With rev-vdW-DF2, we obtain for CsCl-type TlBr in Pm-3m a lattice constant a of 3.974 Å. When it is measured, a = 3.97 Å (cubic).
With DFT (PBEsol), we obtain for TbScO3 in Pnma a lattice constant a of 5.700 Å, a lattice constant b of 7.874 Å and a lattice constant c of 5.407 Å. Experimentally, it has a = 5.723 Å (Pbnm b, on the paper's own axes).
With vdW-DF3-opt2, we obtain for tetragonal V5Si3 a lattice constant a of 9.354 Å and a lattice constant c of 4.701 Å. When it is measured, a = 9.429, c = 4.756 Å (diffraction).
Calculations on Pb in Fm-3m with RPBE yield a lattice constant a of 5.109 Å. As measured, it has a = 4.949 Å (293 K).
With HSE06 hybrid DFT, we obtain for PtS in P42/mmc a lattice constant a of 3.505 Å and a lattice constant c of 6.056 Å. In the lab, it shows a = 3.47, c = 6.11 Å (cooperite, 298 K, X-ray diffraction).
Calculations on osbornite (TiN) with OFR2 yield a lattice constant a of 4.218 Å. Experiment gives it a = 4.24 Å (rock salt, 300 K).
With SCAN, we obtain for BaLa2In2S7 in Pbam a lattice constant a of 11.658 Å, a lattice constant b of 12.486 Å and a lattice constant c of 4.082 Å.
With r2SCAN meta-GGA, we obtain for farringtonite Mg3(PO4)2 in P21/c a lattice constant a of 5.091 Å, a lattice constant b of 8.224 Å, a lattice constant c of 8.860 Å and a cell angle β of 120.97 degrees. Experimentally, it has a = 5.077, b = 8.231, c = 8.833 Å (monoclinic alpha phase, powder XRD, on the paper's own axes).